First-principles data

According to DFT-PBEsol, Bi3 Fe2 Ni2 Sb1 Zr4 (No. 5) (remark: without LO-TO splitting) has a highest optical phonon frequency at Γ of 258 1/cm.
At the DFT-r2SCAN level, Cu4 Ti3 (No. 139) (uniaxially strained by +1% along [001]) (remark: without LO-TO splitting) shows a highest optical phonon frequency at Γ of 320 1/cm.
According to DFT-PBEsol, ZnAl2SiP4 (I-42m) (on the lattice of ZnGa2SiP4) (remark: without LO-TO splitting) has a highest optical phonon frequency at Γ of 478 1/cm.
At the PET-MAD-S 1.6 (machine-learned potential) level, hexagonal diamond Si (P63/mmc) (-1% uniaxial strain along [0001]) (remark: without LO-TO splitting) shows a highest optical phonon frequency at Γ of 515 1/cm. In experiments on unstrained Si (4-layer polytype, P63/mmc), the highest zone-centre phonon is 516 cm⁻¹ (powder, Raman at room temperature).
According to SevenNet-l3i5 (machine-learned potential), diruthenium trioxide (No. 15) (remark: without LO-TO splitting) has a highest optical phonon frequency at Γ of 609 1/cm.
According to DFT-r2SCAN, Cl1 Cs1 F6 (No. 166) (uniaxially strained by -2% along [11-20]) (remark: without LO-TO splitting) has a highest optical phonon frequency at Γ of 600 1/cm.
According to DFT-PBEsol, Cl4 Li2 Pb1 (No. 12) (remark: without LO-TO splitting) has a highest optical phonon frequency at Γ of 385 1/cm.
At the DFT-PBEsol level, MgMoN2 (P63/mmc) (+4.5% shear strain between [0001] and [11-20]) (remark: without LO-TO splitting) shows a highest optical phonon frequency at Γ of 791 1/cm.
At the DFT-HSE06 level, Cu3 In1 (No. 139) (using the Cu3Al cell parameters) (remark: without LO-TO splitting) shows a highest optical phonon frequency at Γ of 263 1/cm.
At the DFT-PBEsol level, As1 Bi1 Sr2 Zn1 (No. 36) (remark: without LO-TO splitting) shows a highest optical phonon frequency at Γ of 221 1/cm.
According to rev-vdW-DF2, AuTeH (P-1) (remark: without LO-TO splitting) has a highest optical phonon frequency at Γ of 4186 1/cm.
According to EAM (force field), Al1 Cu1 (No. 191) (uniaxially strained by -2.4% along [1-100]) (remark: without LO-TO splitting) has a highest optical phonon frequency at Γ of 375 1/cm.